DFT results

Crystal & Symmetry & System & measured & Functional & Result \\
\hline
He & Fm-3m & - & - & MS-PBEl & electron effective mass m* 1.15 m₀ \\
NiAs-type magnesium telluride & - & - & MgTe (F-43m): band gap 3.5 eV (quoted in the Experimental column of Table 1) & GLLB-SC & computed VBM–CBM gap 2.30 eV \\
ZrTa$_{6}$C$_{7}$ & C2/m, monoclinic & +1% (001) biaxial strain & - & PBEsol & DOS within ~0.4 eV of E$_{F}$ 0.300 states/eV per atom; elastic strain energy 4.535 meV per atom; ⟨σ$_{∥}$⟩ (tension positive) 6.399 GPa \\
Au$_{2}$Ag$_{2}$Ga & P4/mbm, tetragonal & [110] axis strained uniaxially by -2% & - & MACE-MPA-0 (machine-learned potential) & average volume per atom 19.2 Å³/atom \\
Sb & Im-3m & - & - & SCAN & DOS within ~0.2 eV of E$_{F}$ 0.587 states/eV per atom; average Fermi velocity 14.90 10⁵ m/s \\
NbFe$_{2}$B$_{4}$ & Immm, orthorhombic & - & - & PBEsol & average volume per atom 8.4 Å³/atom \\
Hf3Ga5 & Pmmm & - & - & WC & DOS within ~0.2 eV of E$_{F}$ 0.476 states/eV per atom \\
W$_{2}$Ru$_{3}$Ni & Cm, monoclinic & - & - & r2SCAN & DOS within ~0.2 eV of E$_{F}$ 1.013 states/eV per atom \\